At the AM05 level, Hg substituting for B in calcite-type InBO3 [R-3c] (1 in 8) (remark: doubtful: it includes the strain energy of another functional's geometry) shows a substitution energy of 9.19 eV.

According to r2SCAN, neutral Va_Al in ordered In0.5Al0.5N [No. 156] (36-atom cell) has a mean outward shift of the defect site's first shell of neighbours of 0.371 Å and a largest shift of a host atom of 0.404 Å.

At the LDA level, a neutral S-on-Re antisite in ReSTe [I-4m2] (24-atom cell, from the pure elements) (remark: doubtful: it includes the strain energy of another functional's geometry) shows a formation energy of 2.31 eV.

At the PBE+D3 level, a neutral N vacancy (site 2 of 3) in InAl3N3P [Cm] (24-atom cell, from the pure elements) (remark: doubtful: it includes the strain energy of another functional's geometry) shows a formation energy of 2.71 eV.

According to MACE-MPA-0+D3(BJ) (machine-learned potential), HfC (hafnium carbide) [No. 186] has a volume of 14.2 Å³ per atom.

According to PBE+D4, the (110) face of CsCl-type potassium chloride (13.6 Å film) has a surface energy of 0.27 J/m². In the lab, KCl (Fm-3m) shows a mean surface energy of 0.11 J/m² (298 K).

According to PBEsol, the (010) face of Al3NPSb [No. 8] (7.3 Å film) has an electron affinity of 4.04 eV.

According to HSE06@PBE, the (001) surface of rock-salt RbCl [Fm-3m] (9.8 Å film) has a calculated band gap of 6.05 eV. Experimentally, bulk RbCl (Fm-3m) has a band gap of 8.5 eV.